Calculated properties

crystal & space group & case & theory & remark & result & observed \\
\hline
Ni3Fe & R-3m & - & SevenNet-0 (machine-learned potential) & - & volume 10.9 Å3/atom & Ni3Fe (Pm-3m): volume = 11.14 Å³/atom (diffraction) \\
Ti$_3$SrBa$_2$O$_9$ & Cm & +1% biaxial strain in (001), no Poisson relaxation & MACE-MPA-0+D3(BJ) (machine-learned potential) & - & E$_{strained}$ − E$_{unstrained}$ 2.517 meV per atom; mean in-plane stress (negative in compression) 3.043 GPa & - \\
TlAuNBi & R3m & under an applied pressure of 3 GPa & DFT-PBEsol & - & unit-cell parameter a 3.479 angstrom; unit-cell edge length c 25.09 angstrom; volumetric mass density 11.83 g/cm³; nearest-neighbor distance averaged over all atoms 2.334 angstrom; average distance from the Bi site to its first coordination shell 2.815 angstrom & - \\
ordered In$_{0.75}$Ga$_{0.25}$P$_{0.75}$Sb$_{0.25}$ & Pmm2 & - & DFT-PBE & doubtful: it includes the strain energy of another functional's geometry & formation energy -0.20 eV/atom & - \\
spinel hafnium(IV) nitride & - & - & HSE06@PBE & - & calculated direct band gap 2.202 eV & Hf3N4 (I-43d): band gap = 1.8 eV (at an unstated temperature, by x-ray absorption and emission) \\
PbGe$_4$ & I-4m2 & +3.6% (001) biaxial strain & DFT-r2SCAN & - & mean density of states in a window of roughly ±0.2 eV centred on E$_F$ 0.092 states/eV per atom & - \\
MoS2 & - & sheet, -1% uniaxial strain along a shortest lattice vector & DFT-PBE & - & electron affinity (EA) 4.21 eV & - \\
LiGa$_3$ & Pm-3m & -2.4% (111) biaxial strain & DFT-r2SCAN & - & minimum optical phonon frequency ω$_{min}$ at the Γ point (imaginary modes negative) 96.45 cm⁻¹ & - \\
In2Te3 & - & sheet, +1% biaxial strain in its plane & PBE+D2 & - & calculated energy gap 0.00 eV & - \\
ordered HgSe$_{0.5}$Te$_{0.5}$ & P3m1 & under uniaxial strain of +3% in the [11-20] direction, other dimensions fixed & Stillinger-Weber (force field) & - & E$_{strained}$ − E$_{unstrained}$ 5.856 meV per atom; tension-positive uniaxial stress 1.998 GPa & - \\
In2Al2AsSb3 & Pmm2 & +1.6% biaxial strain in the (100) plane & DFT-PBEsol & without LO-TO splitting & top zone-centre optical mode 316 cm⁻¹ & - \\
CoTeO$_3$F & P2$_1$/c & - & DFT-r2SCAN & - & net magnetic moment μ 0.00 Bohr magnetons per atom & - \\
CrZrHfN$_3$ & P3m1 & - & PET-OMat-S (machine-learned potential) & - & Voigt–Reuss–Hill shear modulus 136.0 GPa; isotropic Young's modulus in the Voigt–Reuss–Hill (VRH) scheme 337.5 GPa; second-order elastic constant C$_{11}$ 432.8 GPa; second-order elastic constant C$_{12}$ 133.7 GPa; second-order elastic constant C$_{13}$ 141.5 GPa; second-order elastic constant C$_{33}$ 287.6 GPa & - \\
Ti$_2$WNbO$_8$ & Pm & +2.4% (100) biaxial strain & DFT-PBEsol & - & mean density of states in a window of roughly ±0.4 eV centred on E$_F$ 0.480 states/eV per atom; E$_{strained}$ − E$_{unstrained}$ 10.48 meV per atom; mean in-plane stress (negative in compression) 6.568 GPa & - \\
Ga$_3$PAsSb & Imm2 & - & DFT-PBEsol & - & bulk elastic modulus 66 GPa & - \\
Mn5Zn5B2 & C2 & - & DFT-PBE & - & formation energy 0.29 eV/atom & - \\